Computed values

## AlO3Sc (R3c)
PBEsol results
lowest optical phonon at the zone centre (negative if imaginary): 236.8 cm⁻¹
mean electronic relative permittivity: 4.242
long-wavelength refractive index (mean over directions): 2.060
birefringence (extraordinary less ordinary index): -0.065

## zinc-blende BP
LDA results
remark: without LO-TO splitting
highest zone-center phonon frequency: 817 cm⁻¹
measured: highest zone-centre phonon 794 cm⁻¹ (zinc blende, 300 K, Raman scattering)

## O6Pb2SnZr (I4mm)
vdW-DF-cx results
mean electron effective mass: 0.32 electron masses

## GeSi6Sn (P-42m)
GFN1-xTB (tight binding) results
lowest optical phonon at the zone centre (negative if imaginary): 61.87 cm⁻¹

## Cs2SnGeBr6 (P4/m)
PBEsol results
lattice constant a: 7.915 Å
lattice constant c: 5.641 Å
density: 4.401 g/cm³
mean distance to the nearest neighbour: 2.972 Å
shortest distance from Br to its first shell of neighbours: 2.735 Å
longest distance from Br to its first shell of neighbours: 2.886 Å

## CdS2TeZn2 (P3m1)
PET-OMat-S (machine-learned potential) results
shear modulus (Hill average): 20.51 GPa
Young's modulus (Hill average): 54.16 GPa
elastic constant C11: 75.18 GPa
elastic constant C12: 34.95 GPa
elastic constant C13: 32.92 GPa
elastic constant C33: 102.8 GPa

## O4SiSn (C2221)
MACE-MPA-0 (machine-learned potential) results
volume: 17.9 Å³ per atom

## ScCu2InO4 (P-3m1), -1.5% biaxial strain in the (0001) plane
r2SCAN results
energy relative to the unstrained cell: 4.577 meV/atom
mean in-plane stress, positive in tension: -3.482 GPa

## O2PbSn (P4mm), +1% uniaxial strain parallel to [110]
LDA results
mean electron effective mass: 0.24 electron masses

## β-N4Si3, uniaxial [11-20] strain of +3%, laterally clamped
PBE results
uniaxial stress, positive in tension: 11.71 GPa

## GeNi4Si3 (Pm)
revPBE results
volume: 12.8 Å³ per atom

## HfN7Nb4Ta2 (Cm), +0.5% (001) biaxial strain
PBE results
density of states within about 0.4 eV of the Fermi level: 0.371 states/eV per atom
energy relative to the unstrained cell: 0.785 meV/atom
mean in-plane stress, positive in tension: 2.480 GPa

## cubic O3W, -0.75% (110) biaxial strain
PBEsol results
energy relative to the unstrained cell: 2.335 meV/atom
mean in-plane stress, positive in tension: -3.480 GPa

## MnSiY (P4/nmm)
PBEsol results
density of states within about 0.2 eV of the Fermi level: 0.797 states/eV per atom
spin polarisation near the Fermi level: -38.64 %
largest spin moment on one atom: 1.878 μB

## Sc2Te3, free-standing 2D crystal, +2% uniaxial strain along the shortest lattice vector, other dimensions fixed
PBE results
hole mass (harmonic mean over directions): 0.178 m_e
energy relative to the unstrained cell: 2.240 meV/atom
uniaxial stress, positive in tension: 1.235 N/m

## GeMg2O6Sn (R3)
SevenNet-0 (machine-learned potential) results
formation energy: -2.13 eV per atom

## MgZnSe2 (P3m1)
LDA results
volume: 23.5 Å³ per atom

## PdPt3Ni4Si8 (Pm)
RPBE results
density of states within about 0.4 eV of the Fermi level: 0.283 states/eV per atom

## ScIn2AlN4 (P3m1)
PET-MAD-S 1.6 (machine-learned potential) results
remark: without LO-TO splitting
highest zone-center phonon frequency: 743 cm⁻¹

## rock-salt AgBr (Fm-3m)
LAK results
volume: 26.3 Å³ per atom
measured: volume 24.04 Å³/atom (diffraction)

## CaF2 (P42/mnm)
PBE results
energy relative to the Pnma structure: -15.86 meV/atom

## N5Sc4Y (Immm)
r2SCAN results
hole mass (harmonic mean over directions): 0.358 m_e

## defect chalcopyrite CdGa2Te4 (I-4), +1.5% uniaxial strain along [001], other dimensions held
SevenNet-0 (machine-learned potential) results
energy relative to the unstrained cell: 0.817 meV/atom
uniaxial stress, positive in tension: 0.504 GPa

## Co3Au (Pm-3m)
AM05 results
bulk modulus: 199 GPa

## BaO6Pb2Sr (P4/mmm)
PBEsol results
volume: 15.4 Å³ per atom

## CrF2 (P21/c), uniaxial [100] strain of +2.25%, laterally clamped
LAK results
hole mass (harmonic mean over directions): 5.398 m_e
largest spin moment on one atom: 3.745 μB
measured: unstrained CrF2 (distorted rutile, P21/c): ordered moment 4 μB (for Cr)

## IrPtSi2 (Pmn21), -1% (001) biaxial strain
PBEsol results
volume: 14.3 Å³ per atom

## Ca2FeNbO6 (P4/mmm)
PBEsol results
formation energy: -2.58 eV per atom

## PPt2SnY (P4/nmm)
PET-MAD-S 1.6 (machine-learned potential) results
remark: without LO-TO splitting
highest zone-center phonon frequency: 302 cm⁻¹

## SiTi (Cmmm), -2.4% uniaxial strain parallel to [001]
WC results
density of states within about 0.2 eV of the Fermi level: 0.583 states/eV per atom
mean Fermi velocity: 4.528 10⁵ m/s

## Ge2N2O (Cmc21), under biaxial strain of -3.6% in the (100) plane, other dimensions fixed
PBEsol results
mean electron effective mass: 0.32 electron masses

## Ag2AlGaS4 (I-4), under biaxial strain of +2.4% in the (001) plane, other dimensions fixed
PBEsol results
mean distance to the nearest neighbour: 2.362 Å
shortest distance from Ag to its first shell of neighbours: 2.557 Å
longest distance from Ag to its first shell of neighbours: 2.560 Å